Formula; Space group; Theory; Bulk modulus [GPa]; experiment
monoclinic Sr2Zn3Ga2; No. 12; DFT (r2SCAN); 43; -
tetragonal YMnFeB2; No. 119; DFT (r2SCAN); 126; -
orthorhombic Sr2BiInS5; No. 36; r2SCAN+rVV10; 50; -
cubic Sc4RhIn12; No. 229; DFT (r2SCAN); 73; -
tetragonal LaFeBC; No. 129; DFT (r2SCAN); 117; -
tetragonal Sc2GaAlC; No. 123; DFT (r2SCAN); 116; -
cubic BaSrAg2; No. 225; DFT (r2SCAN); 28; -
orthorhombic BaAg2GeTe4; No. 23; r2SCAN+rVV10; 30; -
monoclinic Mn(BF4)F; No. 15; r2SCAN+U; 25; -
monoclinic Sr2Pt2Ga3Sn; No. 8; DFT (r2SCAN); 63; -
tetragonal MgZn4Al2; No. 139; DFT (r2SCAN); 78; -
Zr2FeRu; P4/mmm; DFT (r2SCAN); 161; -
NbPd6Cu; P4/mmm; DFT (r2SCAN); 190; -
hexagonal InNbS2; No. 194; DFT (r2SCAN); 56; -
monoclinic Mg2AgAl2; No. 12; DFT (r2SCAN); 64; -
tetragonal HfNbSn; No. 139; DFT (r2SCAN); 135; -
Hf2ZrNbN4; P2/m; DFT (r2SCAN); 279; -
monoclinic Cu7Ag; No. 12; DFT (r2SCAN); 152; -
tetragonal Ta3NbSe2; No. 99; r2SCAN+rVV10; 86; -
tetragonal Mo5As4; No. 87; DFT (r2SCAN); 162; -
monoclinic FeCoP2; No. 11; DFT (r2SCAN); 215; -
Sr2Ca6IrAg; Fm-3m; DFT (r2SCAN); 23; -
tetragonal TaO2; No. 141; DFT (r2SCAN); 218; -
hexagonal PrPdCd; No. 189; DFT (r2SCAN); 81; -
monoclinic Sc6As2Te3S; No. 12; DFT (r2SCAN); 80; -
orthorhombic SrCu5P2; No. 71; DFT (r2SCAN); 105; -
Rb2Cu(H2P2O7)2·2H2O; P-1; DFT (r2SCAN); 19; -
monoclinic CoPdSe4; No. 10; r2SCAN+rVV10; 68; -
cubic BaFeO3; Pm-3m; r2SCAN+U; 149; bulk modulus 120 GPa (powder X-ray diffraction in a diamond-anvil cell to 50 GPa)
Sc8CO3N3; R-3m; DFT (r2SCAN); 171; -
cubic CaLaPd4; No. 216; DFT (r2SCAN); 109; -
rhombohedral CuIn4SnS8; No. 160; DFT (r2SCAN); 72; -